Computed values

tetragonal ordered Cd0.5Zn0.5O in P-4m2, no. 115 | PBEsol | shear modulus (Hill average) 24.74 GPa | Young's modulus (Hill average) 69.57 GPa | elastic constant C11 170.3 GPa | elastic constant C12 78.55 GPa | elastic constant C13 116.4 GPa | elastic constant C33 148.8 GPa
beta-quartz GeO2 in P6222 | r2SCAN+D3(BJ) (remark: doubtful) | hole mass (harmonic mean over directions) 3.480 m_e
trigonal TaMoSSe3 in P3m1, no. 156, under biaxial strain of +2% in the (0001) plane | PBE+D3(BJ) | strain normal to the (0001) plane -0.620 %
trigonal NbTi2Mo3N6 in P3m1, no. 156 | PBE | density 7.716 g/cm³ | mean distance to the nearest neighbour 2.137 Å | lattice constant a 2.999 Å | lattice constant c 15.49 Å | mean distance from the Nb site to its 6 nearest neighbours 2.208 Å
In6Se5S, free-standing 2D crystal, -2.4% in-plane biaxial strain | PBEsol | ionization potential 6.2 eV
WReSe4, free-standing 2D crystal, +3.6% in-plane biaxial strain | r2SCAN | density of states within about 0.2 eV of the Fermi level 0.320 states/eV per atom | energy relative to the unstrained cell 33.91 meV/atom | mean in-plane stress, positive in tension 4.506 N/m
monoclinic Co3PdSi8 in C2/m, no. 12 | r2SCAN | volume 13 Å³ per atom
tetragonal niobium monoarsenide (NbAs) in I41md, no. 109 | r2SCAN | volume 18 Å³ per atom [measured: volume = 17.39 Å³/atom (diffraction)]